Simulation summary

r²SCAN predicts that trigonal CdHgZn₂S₄ in P3m1, trigonal has a hole conductivity effective mass (directional harmonic mean) of 0.429 mₑ.

r²SCAN predicts that beta-TaNO in P21/c (-3.6% uniaxial strain along [001], other dimensions held) has an avg. NN distance rNN of 2.021 Å, a minimum distance from Ta to its nearest neighbors of 2.014 Å and a longest Ta bond length in the first coordination shell of 2.143 Å.

In experiments on Se (P3221), the volume is 27.26 Å³/atom (diffraction). LDA gives trigonal selenium in P3₂21, trigonal (remark: doubtful: it relaxed to a cell whose proportions differ from the given one's by over 8%) an average volume per atom of 23.0 A^3/atom.

rVV10 gives PtSeTe in P3m1 (at 3 GPa) an average volume per atom of 22.9 A^3/atom.

LDA gives rhombohedral CoPtSi₄ in R-3m, rhombohedral (remark: doubtful: it includes the strain energy of another functional's geometry) an E_f of -0.54 eV per atom.

As measured, unstrained SiSe2 (bulk chain structure of edge-sharing tetrahedra, Ibam) has a highest zone-centre phonon of 515 cm⁻¹ (Raman). rev-vdW-DF2 predicts that orthorhombic silicon diselenide ((001) biaxial strain, ε = +0.75%) (remark: without LO-TO splitting) has an ω_max(Γ) of 484 1/cm.

PET-OMat-S (machine-learned potential) gives orthorhombic PdPt₂Te₃ in Cmc2₁, orthorhombic ((001) biaxial strain, ε = +2%) an average volume per atom of 22.8 A^3/atom.

PBEsol predicts that tetragonal BaSr₂Ge₃O₉ in P4/mmm, tetragonal ((110) biaxial strain, ε = +1.5%) has an average volume per atom of 11.6 A^3/atom.

HSE03 gives In2AlAs3 in P3m1 a computed bandgap of 0.87 eV.

In the lab, MnTe (NiAs type, P63/mmc) shows an ordered moment of 5 μB (for Mn). PBE predicts that rhombohedral manganese telluride in R-3m, rhombohedral has an ω_max(Γ) of the simulation cell of 153.2 1/cm and a largest atomic spin magnetic moment of 4.166 Bohr magnetons.

PBE predicts that a two-dimensional (2D) nanosheet of molybdenum trisulfide (uniaxially strained by +1.5% along a shortest lattice vector) (remark: doubtful: the cells may differ in a second way, such as a distortion that only some of them made, so their differences needn't come from the stated change) has a hole conductivity effective mass (directional harmonic mean) of 3.796 mₑ and an E_strain of 0.294 meV per atom.

r²SCAN predicts that δ-TiCu in P4/mmm, tetragonal (under uniaxial strain of +3.6% in the [100] direction) (remark: doubtful: the average over energy may be far from the value at the Fermi level itself, and can even change the other way) has an electronic density of states near the Fermi level (within about 0.2 eV) of 1.013 states/eV per atom.